With GFN1-xTB (tight binding), we obtain for wurtzite silicon carbide (-2.25% biaxial strain parallel to (10-10)) an average volume per atom of 11 A^3/atom. In the lab, unstrained SiC (P63mc) shows a volume of 10.34 Å³/atom (diffraction).

With PET-OMAD-S (machine-learned potential), we obtain for AuSn3 (Pm-3m) an E_form of 0.0 eV/atom.